Calculated properties

TiSi2O6 (space group C2) | rVV10 | V/N 14.2 Å³/atom
Ba₂ZrTiO₆ (barium zirconium titanium oxide) (space group P4/mmm), uniaxial strain ∥ [001]: +3% | PET-OMat-S (machine-learned potential) | V/N 14.4 Å³/atom
LiBiTeO₆ (space group Imma), +1.5% isotropic strain within the (001) plane | DFT-r2SCAN | V/N 15.7 Å³/atom
SiGeO₄ (space group I4₁md), uniaxial strain ∥ [001]: -2% | PET-MAD-S 1.6 (machine-learned potential) | V/N 8.5 Å³/atom
intermetallic TaW (space group Cmmm), uniaxial strain ∥ [001]: -0.75% | EAM (force field) | V/N 16.7 Å³/atom
PtCu5Sn6 (space group C2/m), +2% biaxial strain in the (001) plane | MACE-MPA-0 (machine-learned potential) | V/N 20.1 Å³/atom
rocksalt ErS | DFT-r2SCAN (remark: not the ground state) | V/N 21.1 Å³/atom; vs experiment: volume = 20.15 Å³/atom (diffraction)
Nb₂Si₃C₅ (space group R3m) | DFT-PBEsol | V/N 11.8 Å³/atom
orthorhombic CaTiO₃, uniaxial strain ∥ [001]: +1% | PET-MAD-S 1.6 (machine-learned potential) | V/N 11.2 Å³/atom; vs experiment: unstrained CaTiO3 (Pnma): volume = 11.17 Å³/atom (diffraction)
Sn5Pb4Si (space group R3m) | AM05 | V/N 36.5 Å³/atom
Na₂Te₃ (sodium telluride) (space group Cmce) | PBE+D3(BJ) | V/N 30.4 Å³/atom
HfNbN₂ (hafnium niobium nitride) (space group P6̄m2) | MACE-MPA-0 (machine-learned potential) | V/N 13.0 Å³/atom
Au (space group Im-3m) | PET-MAD-S 1.6 (machine-learned potential) | V/N 17.8 Å³/atom; vs experiment: Au (Fm-3m): volume = 16.88 Å³/atom (293 K, diffraction)
intermetallic Fe₃PtNi₄ (space group R3̄m) | EAM (force field) | V/N 11.3 Å³/atom
Al₂GaBAs₄ (space group P4̄2m), -1.2% isotropic strain within the (001) plane | GFN1-xTB (tight binding) | V/N 19.6 Å³/atom
SiO₂ (space group P2₁3), uniaxial strain ∥ [110]: +1.2% | BKS (force field) | V/N 14.2 Å³/atom; vs experiment: unstrained SiO2 (P213): volume = 15.29 Å³/atom (diffraction)